DFT results

DD-r²SCANH run on orthorhombic Ga7 In1 P8 (space group Amm2) finished: theoretical widest gap near the Fermi level = 2.330 eV, theoretical gap between filled and empty levels = 2.330 eV
DD-r²SCANH run on rhombohedral Ag2 Cl6 Pb1 Sn1 (space group R3), fluorine incorporated on the chlorine sublattice (site 1 of 2), 1 of 24 replaced finished: theoretical widest gap near the Fermi level = 4.657 eV, theoretical gap between filled and empty levels = 4.657 eV
HISS run on orthorhombic Al2 Ca1 Te4 (space group Cccm), selenium incorporated on the tellurium sublattice (site 2 of 2), 1 of 16 replaced finished: theoretical widest gap near the Fermi level = 2.466 eV, theoretical gap between filled and empty levels = 2.466 eV
optB88-vdW run on rhombohedral rubidium bisulfide (space group R3m), radium incorporated on the rubidium sublattice, 1 of 12 replaced finished: theoretical widest gap near the Fermi level = 2.960 eV, theoretical gap between filled and empty levels = 0.000 eV
DFT-HSE06 run on orthorhombic Cl4 Li2 Mg1 (space group Cmmm) finished: theoretical widest gap near the Fermi level = 7.351 eV, theoretical gap between filled and empty levels = 7.351 eV
r²SCAN+rVV10 run on AgCrTiS4 (space group P2), In substituting for Ti (site 2 of 2), 1 in 4 (remark: doubtful: the moment doesn't fit the electron count, so bands are partly filled on this k-mesh) finished: theoretical widest gap near the Fermi level = 0.502 eV, theoretical gap between filled and empty levels = 0.000 eV
LMBJ run on monoclinic Al3 In2 P5 (space group Cm), gallium incorporated on the aluminum sublattice (site 2 of 3), 1 of 9 replaced finished: theoretical widest gap near the Fermi level = 2.281 eV, theoretical gap between filled and empty levels = 2.281 eV
DFT-HSE06 run on tetragonal Al1 As1 Ga4 P4 (space group I-4), neutral interstitial lithium, 30-atom supercell finished: theoretical widest gap near the Fermi level = 2.058 eV, theoretical gap between filled and empty levels = 0.000 eV
N12 run on trigonal Ga4 In4 S3 Se5 (space group P3m1), neutral selenium vacancy (site 1 of 5), 48-atom supercell finished: theoretical widest gap near the Fermi level = 0.539 eV, theoretical gap between filled and empty levels = 0.539 eV
DD-r²SCANH run on akimotoite (MgSiO3) (space group R-3), W substituting for Si, 1 in 8 (remark: doubtful) finished: theoretical widest gap near the Fermi level = 3.518 eV [observed: undoped MgSiO3 (enstatite, Pbca): band gap = 8.8 eV (300 K, normal-incidence specular reflectance)]
DFT-r2SCAN run on orthorhombic carborundum (space group Amm2) finished: theoretical widest gap near the Fermi level = 0.529 eV, theoretical gap between filled and empty levels = 0.529 eV [observed: SiC (8H, P63mc): band gap = 2.86 eV (indirect, exciton gap)]
DFT-HSE06 run on vysotskite (PdS) (space group P42/m), Al substituting for Pd (site 3 of 3), 1 in 16 finished: theoretical widest gap near the Fermi level = 0.981 eV, theoretical gap between filled and empty levels = 0.000 eV [observed: undoped PdS (P42/m): band gap = 1.6 eV]
DFT-r2SCAN run on As1 S6 Sb3, selenium incorporated on the sulfur sublattice (site 4 of 6) in a sheet, 1 of 18 replaced (remark: doubtful: it relaxed to a cell whose proportions differ from the given one's by over 8%) finished: theoretical widest gap near the Fermi level = 1.474 eV, theoretical gap between filled and empty levels = 1.474 eV
DD-RSH-CAM run on tetragonal Ge3 Si5 (space group P-4m2), neutral silicon on the germanium site (site 1 of 2), 32-atom supercell finished: theoretical widest gap near the Fermi level = 0.959 eV, theoretical gap between filled and empty levels = 0.959 eV
PBEsol+D3(BJ) run on monoclinic Ge3 O8 Sn1 (space group C2), antimony incorporated on the germanium sublattice (site 2 of 2), 1 of 6 replaced finished: theoretical widest gap near the Fermi level = 1.517 eV, theoretical gap between filled and empty levels = 0.080 eV
DFT-PBEsol run on triclinic Ba2 O6 S1 Si2 Zn1 (space group P1), pair in the middle configuration finished: theoretical widest gap near the Fermi level = 3.400 eV, theoretical gap between filled and empty levels = 3.400 eV
DD-RSH-CAM run on orthorhombic Mg2 N3 P1 (space group Cmc21), manganese incorporated on the phosphorus sublattice, 1 of 6 replaced finished: theoretical widest gap near the Fermi level = 3.135 eV, theoretical gap between filled and empty levels = 3.135 eV, net spin moment of the cell = 2 μB, largest spin moment on one atom = 2.789 μB [observed: undoped Mg2 N3 P1 (Cmc21): band gap = 5.0 eV (powder, diffuse reflectance)]
PBE0 run on tetragonal As2 Cd1 Cs2 Sr1 (space group P-4m2), neutral arsenic on the cadmium site, 48-atom supercell finished: theoretical widest gap near the Fermi level = 1.257 eV, theoretical gap between filled and empty levels = 1.257 eV, net spin moment of the cell = 1 μB, largest spin moment on one atom = 0.208 μB
HISS run on monoclinic B1 Ga4 N1 P4 (space group Cm), neutral phosphorus on the gallium site (site 3 of 4), 30-atom supercell finished: theoretical widest gap near the Fermi level = 1.273 eV, theoretical gap between filled and empty levels = 1.273 eV
DFT-r2SCAN run on YSc2AlN4 (space group R-3m), neutral Sc-on-Y antisite, 32-atom cell finished: theoretical widest gap near the Fermi level = 0.574 eV, theoretical gap between filled and empty levels = 0.574 eV
SCAN+rVV10 run on trigonal Cr1 Li1 O4 Rb1 (space group P31c), chlorine incorporated on the oxygen sublattice (5-fold site), 1 of 24 replaced (remark: doubtful: the run may have ended in a false, metastable or unconverged electronic or spin state) finished: theoretical widest gap near the Fermi level = 2.614 eV, theoretical gap between filled and empty levels = 0.000 eV
DFT-HSE06 run on monoclinic Al3 N8 Sc5 (space group P2/m), mercury incorporated on the aluminum sublattice (site 1 of 2), 1 of 6 replaced finished: theoretical widest gap near the Fermi level = 0.547 eV, theoretical gap between filled and empty levels = 0.000 eV
DFT-HSE06 run on tetragonal Al2 As7 In5 (space group I-4m2) finished: theoretical widest gap near the Fermi level = 0.939 eV, theoretical gap between filled and empty levels = 0.939 eV
PBEsol+D3(BJ) run on InGa6P7 (space group R3m), Al substituting for Ga (site 1 of 6), 1 in 18 finished: theoretical widest gap near the Fermi level = 1.188 eV, theoretical gap between filled and empty levels = 1.188 eV
DFT-r2SCAN run on La3GaO6 (space group Cmc21), H substituting for O (site 1 of 4), 1 in 24 finished: theoretical widest gap near the Fermi level = 2.938 eV, theoretical gap between filled and empty levels = 0.694 eV
DFT-HSE06 run on monoclinic Cu1 Fe1 I4 (space group C2), cobalt incorporated on the iron sublattice, 1 of 6 replaced finished: theoretical widest gap near the Fermi level = 1.074 eV, net spin moment of the cell = 1 μB, largest spin moment on one atom = 3.814 μB
DFT-r2SCAN run on chalcopyrite MgSiAs2 (space group I-42d), Co substituting for Si, 1 in 10 finished: theoretical widest gap near the Fermi level = 0.222 eV, theoretical gap between filled and empty levels = 0.000 eV [observed: undoped MgSiAs2 (I-42d): optical gap = 1.83 eV (at an unstated temperature)]
DFT-PBEsol run on monoclinic Cd1 Te2 Zn1 (space group C2), antimony incorporated on the tellurium sublattice (next to 2 Cd and 2 Zn), 8.33% Sb doping finished: theoretical widest gap near the Fermi level = 0.636 eV, theoretical gap between filled and empty levels = 0.000 eV
DFT-HSE06 run on tetragonal Cs1 H4 K1 Pd1 (space group I-4m2), barium incorporated on the cesium sublattice, 1 of 4 replaced finished: theoretical widest gap near the Fermi level = 3.392 eV, theoretical gap between filled and empty levels = 0.000 eV
PBEsol+D3(BJ) run on Ba2AgO6I (space group R-3) finished: theoretical widest gap near the Fermi level = 0.543 eV, theoretical gap between filled and empty levels = 0.543 eV
DFT (LDA) run on rhombohedral Ag1 F2 Na1 (space group R-3m) finished: theoretical widest gap near the Fermi level = 1.920 eV, theoretical gap between filled and empty levels = 1.920 eV
DSH run on tetragonal yttrium vanadate (space group I41/amd), nickel incorporated on the vanadium sublattice, 1 of 8 replaced (remark: doubtful: the run may have ended in a false, metastable or unconverged electronic or spin state) finished: theoretical widest gap near the Fermi level = 3.092 eV, theoretical gap between filled and empty levels = 3.030 eV, net spin moment of the cell = 1 μB, largest spin moment on one atom = 2.201 μB [observed: undoped YVO4 (zircon, I41/amd): band gap = 3.8 eV (single crystal, optical absorption and reflectance)]